Simulation summary

Task: estimate the GGA-PBE result for La$_{4}$PbSb$_{2}$ (lanthanum lead antimonide) (I$\bar{4}$2d).
Answer: a 9.775 angstrom, c 9.793 angstrom, mass density 7.143 g cm⁻³, mean nearest-neighbour (NN) spacing 3.242 angstrom, shortest La nearest-neighbour distance 3.236 angstrom and longest La–neighbour distance in the first coordination sphere 3.832 angstrom

Q: What does PBE+U give for KSrCoO$_{3}$ (potassium strontium cobalt oxide) (Cmce)?
A: The a is 5.690 angstrom, the lattice parameter b is 11.26 angstrom and the c is 12.24 angstrom.

Q: What does GGA-PBE give for CdHg$_{2}$Te$_{3}$ (cadmium mercury telluride) (C2)?
A: The a is 7.904 angstrom, the lattice parameter b is 4.937 angstrom, the c is 10.55 angstrom, the mass density is 7.253 g cm⁻³, the mean nearest-neighbour (NN) spacing is 2.740 angstrom and the lattice parameter β (conventional cell) is 94.73 degrees.

Q: What does GGA-PBE give for Hf$_{3}$Co$_{5}$B$_{2}$ (hafnium cobalt boride) (P4/mbm)?
A: The a is 8.762 angstrom and the c is 3.172 angstrom.

Q: What does GGA-PBE give for Zr3Mn3Ge2Si (P-62m)?
A: The a is 6.704 angstrom and the c is 3.792 angstrom.

Q: What does r²SCAN give for ordered Ge$_{0.125}$Si$_{0.875}$ (P$\bar{4}$m2)?
A: The a is 3.864 angstrom, the c is 10.93 angstrom, the mass density is 2.739 g cm⁻³ and the mean nearest-neighbour (NN) spacing is 2.362 angstrom.

Task: estimate the r²SCAN result for KSrZrNbO$_{6}$ (F$\bar{4}$3m).
Answer: a 8.154 angstrom, mass density 4.984 g cm⁻³ and mean nearest-neighbour (NN) spacing 2.177 angstrom

Task: estimate the PBE+D3(BJ) result for W$_{3}$MoS$_{7}$Se (P3m1).
Answer: a 3.168 angstrom, c 24.41 angstrom, mass density 7.442 g cm⁻³, mean nearest-neighbour (NN) spacing 2.417 angstrom, shortest W nearest-neighbour distance 2.403 angstrom and longest W–neighbour distance in the first coordination sphere 2.522 angstrom

Task: estimate the GGA-PBEsol result for ordered Ta$_{0.5}$Nb$_{0.5}$C (P$\bar{6}$) ((0001) biaxial strain, ε = -2.4%).
Answer: a 5.117 angstrom, c 6.109 angstrom, mass density 10.71 g cm⁻³, mean nearest-neighbour (NN) spacing 2.144 angstrom, shortest Nb nearest-neighbour distance 2.139 angstrom and longest Nb–neighbour distance in the first coordination sphere 2.168 angstrom

Measurements on Zr5CuSn3 (P63/mcm) find a = 8.6, c = 5.868 Å (X-ray diffraction).
Q: What does GGA-PBEsol give for Zr$_{5}$CuSn$_{3}$ intermetallic (P6$_{3}$/mcm)?
A: The a is 8.556 angstrom, the c is 5.805 angstrom, the mass density is 7.903 g cm⁻³, the mean nearest-neighbour (NN) spacing is 2.810 angstrom, the shortest Sn nearest-neighbour distance is 2.922 angstrom and the longest Sn–neighbour distance in the first coordination sphere is 3.086 angstrom.

Q: What does GGA-PBE give for ZrRu$_{2}$Nb$_{2}$N$_{5}$ (zirconium ruthenium niobium nitride) (Imm2) (under an applied pressure of 15 GPa)?
A: The a is 3.218 angstrom, the lattice parameter b is 4.310 angstrom, the c is 14.63 angstrom, the mass density is 8.988 g cm⁻³, the mean nearest-neighbour (NN) spacing is 2.128 angstrom and the shortest N nearest-neighbour distance is 2.093 angstrom.

Q: What does r²SCAN give for CuGaW2O8 (P2) (-2.4% uniaxial strain along [001])?
A: The a is 4.647 angstrom, the lattice parameter b is 5.701 angstrom, the c is 4.807 angstrom, the mass density is 8.201 g cm⁻³, the mean nearest-neighbour (NN) spacing is 1.872 angstrom and the shortest Cu nearest-neighbour distance is 2.043 angstrom.

Task: estimate the r²SCAN result for Mg2Cd2SSeTe2 (Pmm2) (+0.5% biaxial strain in the (001) plane).
Answer: a 4.418 angstrom, lattice parameter b 8.882 angstrom, c 6.091 angstrom, mass density 4.444 g cm⁻³, mean nearest-neighbour (NN) spacing 2.614 angstrom and shortest Mg nearest-neighbour distance 2.505 angstrom

As measured, Sr2VO4 (I4/mmm) has a = 3.837, c = 12.576 Å (K2NiF4 type, powder, X-ray and neutron diffraction).
Task: estimate the r²SCAN result for alpha-Sr$_{2}$VO$_{4}$.
Answer: a 3.800 angstrom, c 12.73 angstrom, mass density 5.242 g cm⁻³, mean nearest-neighbour (NN) spacing 2.100 angstrom, shortest V nearest-neighbour distance 1.900 angstrom and longest V–neighbour distance in the first coordination sphere 2.004 angstrom

Q: What does GGA-PBEsol give for SnPbSTe (R3m)?
A: The a is 4.311 angstrom, the c is 21.03 angstrom, the mass density is 7.146 g cm⁻³ and the mean nearest-neighbour (NN) spacing is 2.976 angstrom.

Q: What does GGA-PBEsol give for NiZn5O6 (P3m1)?
A: The a is 3.226 angstrom, the c is 15.60 angstrom, the mass density is 5.690 g cm⁻³, the mean nearest-neighbour (NN) spacing is 1.962 angstrom, the shortest Zn nearest-neighbour distance is 1.966 angstrom and the longest Zn–neighbour distance in the first coordination sphere is 1.992 angstrom.

Task: estimate the PBE+U result for Eu3Cu4Ga7 (C2/m).
Answer: a 16.13 angstrom, lattice parameter b 4.285 angstrom, c 9.890 angstrom and lattice parameter β (conventional cell) 127.4 degrees

Q: What does r²SCAN give for VTiSi$_{2}$ (vanadium titanium silicide) (Cmmm) (uniaxial strain ε = -1.5% along [001])?
A: The a is 3.486 angstrom, the lattice parameter b is 4.242 angstrom, the c is 7.321 angstrom, the mass density is 4.754 g cm⁻³, the mean nearest-neighbour (NN) spacing is 2.502 angstrom and the shortest Si nearest-neighbour distance is 2.476 angstrom.

Q: What does GGA-PBE give for SnGeSi$_{4}$ (P3m1) (uniaxial strain ε = +0.75% along [1$\bar{1}$00])?
A: The a is 4.058 angstrom, the c is 9.905 angstrom, the mass density is 3.587 g cm⁻³, the mean nearest-neighbour (NN) spacing is 2.426 angstrom, the shortest Sn nearest-neighbour distance is 2.538 angstrom and the longest Sn–neighbour distance in the first coordination sphere is 2.624 angstrom.

Q: What does GGA-PBE give for Hf$_{2}$Mo$_{2}$C$_{3}$ (hafnium molybdenum carbide) (R3m) ((11$\bar{2}$0) biaxial strain, ε = +2%)?
A: The a is 3.255 angstrom, the c is 30.52 angstrom, the mass density is 10.59 g cm⁻³, the mean nearest-neighbour (NN) spacing is 2.177 angstrom, the shortest C nearest-neighbour distance is 2.045 angstrom and the longest C–neighbour distance in the first coordination sphere is 2.389 angstrom.

Q: What does GGA-PBE give for MoRe intermetallic (Cmm2)?
A: The a is 3.134 angstrom, the lattice parameter b is 4.424 angstrom, the c is 13.31 angstrom, the mass density is 15.24 g cm⁻³, the mean nearest-neighbour (NN) spacing is 2.708 angstrom and the minimum distance from Mo to any other atom is 2.711 angstrom.

Task: estimate the GGA-PBE result for PtCu$_{2}$Al intermetallic (C2/m).
Answer: a 9.193 angstrom, lattice parameter b 2.801 angstrom, c 4.380 angstrom, mass density 10.68 g cm⁻³, mean nearest-neighbour (NN) spacing 2.593 angstrom and lattice parameter β (conventional cell) 105.6 degrees

Q: What does GGA-PBE give for ordered Sc$_{0.6}$In$_{0.4}$N (R$\bar{3}$m)?
A: The a is 3.267 angstrom, the c is 39.38 angstrom, the mass density is 5.947 g cm⁻³ and the mean nearest-neighbour (NN) spacing is 2.279 angstrom.

Q: What does GGA-PBE give for BaSrCu$_{2}$O$_{4}$ (barium strontium copper oxide) (Amm2) (uniaxial strain ε = +0.8% along [100])?
A: The a is 4.092 angstrom, the lattice parameter b is 3.836 angstrom, the c is 16.42 angstrom, the mass density is 5.360 g cm⁻³, the mean nearest-neighbour (NN) spacing is 2.073 angstrom and the shortest Cu nearest-neighbour distance is 1.877 angstrom.

Q: What does GGA-PBEsol give for Sn$_{2}$HfTiO$_{6}$ (tin hafnium titanium oxide) (Amm2)?
A: The a is 7.823 angstrom, the lattice parameter b is 5.735 angstrom, the c is 5.927 angstrom, the mass density is 6.991 g cm⁻³, the mean nearest-neighbour (NN) spacing is 1.969 angstrom and the shortest O nearest-neighbour distance is 1.825 angstrom.

Q: What does r²SCAN give for Cd3SSe2 (R3)?
A: The a is 7.418 angstrom, the c is 20.95 angstrom, the mass density is 5.263 g cm⁻³, the mean nearest-neighbour (NN) spacing is 2.593 angstrom, the shortest Se nearest-neighbour distance is 2.638 angstrom and the longest Se–neighbour distance in the first coordination sphere is 2.669 angstrom.

Task: estimate the GGA-PBEsol result for Cu$_{6}$TaNbTe$_{8}$ (copper tantalum niobium telluride) (P$\bar{4}$2m).
Answer: a 5.859 angstrom, c 11.72 angstrom, mass density 6.920 g cm⁻³, mean nearest-neighbour (NN) spacing 2.584 angstrom, shortest Nb nearest-neighbour distance 2.643 angstrom and longest Nb–neighbour distance in the first coordination sphere 2.933 angstrom

When unstrained RbLaS2 (R-3m) is measured, a = 4.292, c = 22.89 Å (Guinier powder diffraction).
Task: estimate the GGA-PBEsol result for RbLaS₂ (R3̄m, No. 166) (uniaxial [0001] strain of +0.8%).
Answer: a 4.258 angstrom, c 22.82 angstrom, mass density 4.012 g cm⁻³, mean nearest-neighbour (NN) spacing 3.005 angstrom, shortest Rb nearest-neighbour distance 3.361 angstrom and longest Rb–neighbour distance in the first coordination sphere 3.361 angstrom

Task: estimate the r2SCAN+rVV10 result for GeBiSb$_{3}$Te$_{7}$ (P3m1).
Answer: a 4.292 angstrom, c 24.16 angstrom, mass density 6.636 g cm⁻³ and mean nearest-neighbour (NN) spacing 3.017 angstrom

Q: What does GGA-PBEsol give for TaW$_{2}$ intermetallic (Fmmm) (uniaxial strain ε = -1% along [100])?
A: The a is 3.153 angstrom, the lattice parameter b is 4.549 angstrom, the c is 13.54 angstrom, the mass density is 18.77 g cm⁻³, the mean nearest-neighbour (NN) spacing is 2.724 angstrom and the shortest Ta nearest-neighbour distance is 2.767 angstrom.

As measured, MoB (Cmcm) has a = 3.142, b = 8.496, c = 3.072 Å (on the paper's own axes) and a density of 8.4 g/cm³ (β).
Q: What does r²SCAN give for β-molybdenum monoboride (Cmcm)?
A: The a is 3.150 angstrom, the lattice parameter b is 8.507 angstrom, the c is 3.085 angstrom, the mass density is 8.580 g cm⁻³ and the mean nearest-neighbour (NN) spacing is 2.083 angstrom.

Q: What does GGA-PBEsol give for Ru$_{3}$Co intermetallic (P$\bar{6}$m2) ((0001) biaxial strain, ε = -1%)?
A: The a is 2.633 angstrom, the c is 8.283 angstrom, the mass density is 12.09 g cm⁻³, the mean nearest-neighbour (NN) spacing is 2.545 angstrom and the longest Co–neighbour distance in the first coordination sphere is 2.633 angstrom.